First-principles data

Compound	Space group	System	Method	Remark	Result	experiment
Al5GaN6	No. 8	neutral Al vacancy (site 5 of 5), cell size N_atoms = 36	DFT (LDA)	-	largest local spin magnetic moment μ_spin 0.407 Bohr magnetons	-
WMo2Si6	-	(001) film, about 10 Å thick ({100} on the underlying tetragonal axes), with Ta for the outermost Mo	DFT-PBE	-	D(E) averaged from about 0.2 eV below to about 0.2 eV above EF 0.433 states/eV per atom	-
Ge4SSe2Te	No. 6	-	r2SCAN+rVV10	-	calculated widest band gap in the vicinity of the Fermi level 0.771 eV; calculated energy gap between occupied and unoccupied states 0.771 eV	-
ordered InSb0.75As0.25	No. 215	neutral Sb-on-As antisite defect, supercell size: 32 atoms, reference: pure elements	PBE+D3(BJ)	doubtful: it includes the strain energy of another functional's geometry	formation enthalpy 0.19 eV	-
NiCo3B2	No. 65	-	rVV10	-	D(E) averaged from about 0.4 eV below to about 0.4 eV above EF 0.979 states/eV per atom; spin polarization near EF -41.02 %; largest local spin magnetic moment μ_spin 0.961 Bohr magnetons	-
Sn2Ge2SeTe3	Cm	(010) surface, 6.5 Å film	HSE06@PBE	-	calculated energy band gap 1.01 eV	-
rock-salt NbC	-	(110) face, 9.4 Å thin film	DFT-r2SCAN	-	D(E) averaged from about 0.2 eV below to about 0.2 eV above EF 0.375 states/eV per atom	-
ordered Zr0.25Ti0.75O2	No. 6	neutral O vacancy (site 8 of 8), cell size N_atoms = 24	DFT-r2SCAN	-	average outward displacement of the defect's nearest neighbors 0.012 Å; largest atomic shift in the host crystal 0.208 Å	-
t-ZrO2	-	Sc-on-Zr substitution, sublattice concentration 1/8	DFT-PBEsol	doubtful	total spin moment per cell 0.264 Bohr magnetons; largest local spin magnetic moment μ_spin 0.020 Bohr magnetons	-
hexagonal GeO2	-	-	rigid-ion Morse (force field)	-	volume 16.6 Å³/atom	volume 13.53 Å³/atom (diffraction)
clinopyroxene MgGeO3	-	(001) face, 7.6 Å thin film	DFT-PBEsol	doubtful: the cells may differ in a second way, such as a distortion that only some of them made, so their differences needn't come from the stated change	CBM depth below vacuum 4.85 eV	-
ordered In0.75Ga0.25P	No. 25	Mg-on-In substitution (site 2 of 2), biaxial ε∥ = +1.5% on (001), doping level 1/12	PET-OMat-S (machine-learned potential)	-	substitution energy E_sub -0.24 eV	-
ordered W0.5Mo0.5	-	(001)-oriented slab, slab thickness ca. 9 Å, Miller indices {110} in the underlying cubic lattice, Ru substitution at the outermost Mo positions	DFT-PBE	-	D(E) averaged from about 0.2 eV below to about 0.2 eV above EF 1.074 states/eV per atom	-
InBP2	P3m1	-	PBE+D3(BJ)	-	D(E) averaged from about 0.2 eV below to about 0.2 eV above EF 0.104 states/eV per atom	-
Mo2Ti10Zr3N15	No. 12	far configuration	DFT-r2SCAN	-	minimum distance between the two molybdenum atoms 4.458 Å	-
HfCs2Cl6	No. 225	S-on-Cl substitution, sublattice concentration 1/24	vdW-DF-cx	-	calculated widest band gap in the vicinity of the Fermi level 3.059 eV; calculated energy gap between occupied and unoccupied states 0.000 eV	undoped HfCs2Cl6 (Fm-3m): optical gap 5.6 eV (powder, photoluminescence excitation maximum of the intrinsic 375 nm emission)
ZnTe	F-43m	-	DFT (LDA)	-	calculated energy band gap 1.34 eV	band gap 2.25 eV (sphalerite, at Γ)
YAlO3	R-3c	(11-20) surface, 10.5 Å film	HSE06@PBE	-	calculated energy band gap 5.80 eV	-
GaIn3P2Sb2	No. 42	-	DFT-PBEsol	doubtful	VRH shear modulus G 26.88 GPa; Young's modulus (Voigt–Reuss–Hill average) 69.33 GPa; ν (Hill average) 0.290; Vickers hardness HV from an empirical formula 4.058 GPa; polycrystalline longitudinal elastic wave velocity vl 4.144 km s⁻¹; polycrystalline shear wave velocity 2.255 km s⁻¹	-
4H-Ag	P63/mmc	-	DFT-PBEsol	-	volume 16.7 Å³/atom	volume 18.04 Å³/atom (diffraction)
Al2GaAs3	No. 44	(100) face, 12.1 Å thin film	DFT-PBEsol	-	valence band maximum below the vacuum level 5.22 eV	-
Pd3B	No. 62	(001) face, 9.7 Å thin film	r2SCAN+rVV10	-	D(E) averaged from about 0.2 eV below to about 0.2 eV above EF 0.365 states/eV per atom	-
Na2CO3	No. 12	B-on-C substitution, doped with 12.5% boron	revTPSS	-	total spin moment per cell 1 Bohr magnetons; largest local spin magnetic moment μ_spin 0.261 Bohr magnetons	-
VTaN2	No. 187	-	PET-MAD-S 1.6 (machine-learned potential)	-	incompressibility 286 GPa	-